compound; symmetry; case; functional; remark; result; expt.
TlNb4O5F; P4/mmm; -; WC; -; density of electronic states g(E) within roughly 0.4 eV on either side of the Fermi level 0.245 states/eV per atom; -
La2IrAuSi2; Imm2; under uniaxial strain of -1.5% in the [100] direction; DFT (PBEsol); -; "longest Au bond length in the first coordination shell 2.508 Å; strain averaged over the two transverse directions 0.492 %"; -
VNbSe4; Cmmm; -1% biaxial strain in the (001) plane; DFT (PBE); -; magnetic moment per atom 0.12 μB per atom; -
MoAg; Cmmm; ε_biax = +1.6% in the (001) plane; PET-OMat-S (machine-learned potential); -; "energy relative to the unstrained structure 7.051 meV/atom; mean biaxial stress (tension positive) 4.161 GPa"; -
TaMoC2; P-3m1; -; DFT (PBE); -; heat of formation -0.10 eV atom⁻¹; -
PbGe3; P3m1; -; DFT (PBEsol); -; heat of formation 0.22 eV atom⁻¹; -
HgSO4; F-43m; -; DFT-LDA; doubtful: the cell is unstable against strain in DFT; "elastic stiffness constant C11 64.57 GPa; elastic stiffness constant C12 72.48 GPa; elastic stiffness constant C44 -10.64 GPa"; -
zinc-blende MgO; -; at the lattice parameters of ZnO; B3LYP; -; calculated band gap Eg 5.70 eV; unstrained MgO (rock-salt, Fm-3m): band gap = 7.8 eV (approximate)
CuZn2GaS4; I-42m; under uniaxial strain of +0.75% in the [001] direction; DFT (PBEsol); -; "unit cell dimension a 5.309 Å; c 10.67 Å; theoretical density 4.332 g/cm3; average nearest-neighbor distance 2.290 Å; distance from gallium to the closest atom in its first coordination shell 2.291 Å; longest Ga bond length in the first coordination shell 2.291 Å"; unstrained CuZn2GaS4 (I-42m): a = 5.363, c = 10.587 Å (299 K, diffraction)
HfO2; P4_2/nmc; ε_biax = +2.25% in the (001) plane; GW (G0W0 from PBE); -; calculated min. direct gap 6.071 eV; unstrained HfO2 (phase not stated): smallest direct gap = 5.9 eV
Cd5S3Se2; R3m; -; PET-MAD-S 1.6+D3(BJ) (machine-learned potential); -; heat of formation -0.80 eV atom⁻¹; -
PbSiC2; P3m1; -; GW (G0W0 from PBE); -; calculated band gap Eg 0.95 eV; -
SiGe; P3m1; ε_biax = -0.75% in the (0001) plane; PET-OMAD-S (machine-learned potential); -; "energy relative to the unstrained structure 1.311 meV/atom; mean biaxial stress (tension positive) -1.330 GPa"; -
V4Si3Ge; Pmmm; -; DFT (PBE); -; average volume per atom 13.4 Å³/atom; -
Cu2ScAlO4; C2/m; -; r2SCAN meta-GGA; -; average volume per atom 11.4 Å³/atom; -
BaSrRu2O6; Imm2; under uniaxial strain of +1.5% in the [010] direction; DFT (PBEsol); -; average volume per atom 12.4 Å³/atom; -